When a substitutional H impurity at the O site (H_O) (site 3 of 3) in beta-SeO₂ (Pmc2₁) (1 in 16) is calculated with rVV10, the computed energy gap between occupied and unoccupied states is 0.296 eV.

When the (11-20) surface of Nb4InC2Bi (P-6m2) (8.1 Å film) is calculated with BEEF-vdW (remark: doubtful: it includes the strain energy of another functional's geometry), the specific surface energy is 1.83 J/m².

We ran r2SCAN+SOC on the orthorhombic PtIr₅(010) surface (Cmmm) (17.3 Å film) and found that its N(E) within ~0.2 eV of EF is 1.073 states/eV per atom.

When a neutral Ni-on-Ge antisite in SrNiSn2Ge (I4mm) (25-atom cell, from the pure elements) is calculated with PET-OMat-S (machine-learned potential), the formation enthalpy is 0.78 eV.

When the (11-20) surface of SrCuGe (P-6m2) (6.2 Å film) is calculated with r²SCAN, the vacuum work function is 3.12 eV.

Experimentally, bulk GaP0.2As0.8 (alloy, F-43m) has a band gap of 1.65 eV (300 K, direct, electroreflectance). We ran HSE06@PBE on the orthorhombic Ga₅PAs₄(100) surface (Imm2) (6.0 Å film) and found that its computed minimum direct energy gap is 1.146 eV.

When Sr4Te3 (R-3m) is calculated with PBEsol, the E_form is -1.45 eV per atom.

When Ga2Te5 (I4/m) is measured, the smallest direct gap is 1.36 eV (film, optical absorption corrected for scattering). We ran DD-r2SCANH on tetragonal Ga₂Te₅ (I4/m) and found that its computed largest energy gap near the Fermi level is 1.603 eV and its computed energy gap between occupied and unoccupied states is 1.603 eV.

We ran r2SCAN+rVV10 on a substitutional Fe impurity at the Pt site (Fe_Pt) (site 2 of 2) in triclinic Pt₂Hf₂Se₃Te₅ (P1) (1 in 4) and found that its energy of substitution is 1.12 eV.

We ran HSE06 on the cubic Sn₂Cu(311) surface (Fm-3m) (9.6 Å film) and found that its vacuum work function is 4.17 eV.

When Rb2Ag2HfTe4 (C222) is calculated with PET-OMat-S (machine-learned potential), the mean atomic volume is 36.5 Å3/atom.

We ran LDA on a substitutional Zn impurity at the Pt site (Zn_Pt) in cubic PtTi₃ (Pm-3n) (1 in 8) (remark: doubtful: it includes the strain energy of another functional's geometry) and found that its energy of substitution is 2.05 eV.

When the cubic Pt₂ScY(110) surface (Fm-3m) (7.1 Å film) is calculated with optB88-vdW, the computed Eg is 0.00 eV.

When the monoclinic W₂TaZrC₄(100) surface (P2₁/m) (11.9 Å film) is calculated with r²SCAN, the specific surface energy is 3.19 J/m².

We ran HSE06 on Ti2Rh4Ni2B (I4/mmm) and found that its N(E) within ~0.4 eV of EF is 0.446 states/eV per atom.

We ran HSE06 on a substitutional Ni impurity at the Al site (Ni_Al) in hexagonal Al₃FeZr₂ (P6₃/mmc) (1 in 18) (remark: not the ground state) and found that its N(E) within ~0.4 eV of EF is 0.462 states/eV per atom, its spin polarization P close to the Fermi level is 17.40 %, its net μ_spin per cell is 9.018 Bohr magnetons and its highest spin moment of any atom is 2.793 Bohr magnetons.

We ran rVV10 on monoclinic ZrHf₄S₄Se₆ (Cm) and found that its min. optical phonon freq. at Γ (imag. as negative) is 40.10 cm^-1.

We ran r²SCAN on a neutral Ca vacancy (16-fold site) in Ca3Pt7Al2 (C2/m) (36-atom cell, from the pure elements) (remark: doubtful: a label or description may not fit the structure that was computed) and found that its formation enthalpy is 2.51 eV.

We ran GAM on orthorhombic Cu₃AuBa₂As₄ (C222) and found that its N(E) within ~0.4 eV of EF is 0.366 states/eV per atom.

We ran MACE-MPA-0 (machine-learned potential) on a neutral Mg vacancy in MgGa12 (Im-3) (52-atom cell, Mg-rich) (remark: doubtful: the cell's symmetry or starting geometry may have kept it from a lower structure) and found that its formation enthalpy is 0.35 eV.

When a (110) slab of Mn₃MoTi₂ (about 8 Å thick) is calculated with PBEsol, the total magnetic moment per atom is 0.36 Bohr magnetons per atom.

We ran MACE-MPA-0 (machine-learned potential) on monoclinic Ga₃AlAs₃Sb (Cm) and found that its mean atomic volume is 25.1 Å3/atom.

When Hf2Ti2Mn3Ir (Pmmm) is calculated with r²SCAN (remark: doubtful), the total magnetic moment per atom is 0.19 Bohr magnetons per atom.

We ran PET-MAD-S 1.6 (machine-learned potential) on In3GaP2Sb2 (R3m) and found that its elastic stiffness constant C44 is 23.20 GPa, its Poisson's ratio (Hill) is 0.288, its empirical Vickers hardness estimate is 4.007 GPa, its polycrystalline longitudinal sound velocity is 4.131 km/s, its transverse sound velocity vt of the polycrystalline aggregate is 2.254 km/s and its θD from elastic constants is 244.7 K.

When the (001) surface of UCrO4 (P21/c) (10.7 Å film) is calculated with HSE06, the highest spin moment of any atom is 2.412 Bohr magnetons.

Measurements on undoped InYO3 (P63cm) find a band gap of 3.8 eV (powder, diffuse reflectance edge). When a substitutional Pb impurity at the Y site (Pb_Y) (site 2 of 2) in h-InYO₃ (1 in 6) is calculated with HSE06 (remark: doubtful), the computed largest energy gap near the Fermi level is 1.362 eV.

We ran r²SCAN on the monoclinic RhLaGe(001) surface (C2/m) (5.2 Å film) and found that its specific surface energy is 0.84 J/m².

We ran PBEsol on a substitutional Pb impurity at the In site (Pb_In) in orthorhombic InAsO₄ (Cmcm) (1 in 8) and found that its energy of substitution is 2.23 eV.

We ran HSE06 on Nb6Ru7 (R-3m) (remark: doubtful: it includes the strain energy of another functional's geometry) and found that its E_form is -0.17 eV per atom.

When a (101) slab of Zr₄Mg₅ (about 8 Å thick ({103} on the underlying tetragonal axes), with In for the outermost Mg) is calculated with r²SCAN, the vacuum work function is 3.92 eV.

We ran vdW-DF-cx on monoclinic RhCs₄O₄ (C2/m) and found that its mean atomic volume is 23.3 Å3/atom.

We ran OFR2 on monoclinic AlGa₂NP₂ (Cm) and found that its computed energy gap between occupied and unoccupied states is 0.071 eV.